Computed values

Cs₂YScSe₄ [P-3m1, No. 164] by vdW-DF3-opt2 → hole mass (harmonic mean over directions) 0.541 m_e
Hf₂GeAs₃ [P-4m2, No. 115] by r2SCAN+rVV10 → theoretical band gap 0.00 eV
Ag₃TeF₈ [C222, No. 21] by SevenNet-0 (machine-learned potential) → energy of formation -1.45 eV/atom
Sn₃HfS₃Se₅ [P3m1, No. 156], -2% biaxial strain in the (0001) plane by HSE06 → theoretical smallest direct gap 1.567 eV, median energy of the optical transitions 5.415 eV
Hg₃GeS₂Se₂ [Cmmm, No. 65] by PBEsol → theoretical band gap 0.00 eV
manganese carbodiimide (MnCN₂) [P6₃/mmc, No. 194] by HSE06 (remark: not the ground state) → theoretical band gap 2.58 eV; vs observed: MnCN2 (R-3m): band gap = 3.4 eV (powder, 295 K, N K-edge X-ray emission and absorption)
MnHg3Se4 [P-43m], +1% biaxial strain in the (111) plane by r2SCAN+rVV10 → net moment 0.62 μB/atom
Cs₂UI₆ [P-3m1, No. 164] by r2SCAN → energy of formation -1.64 eV/atom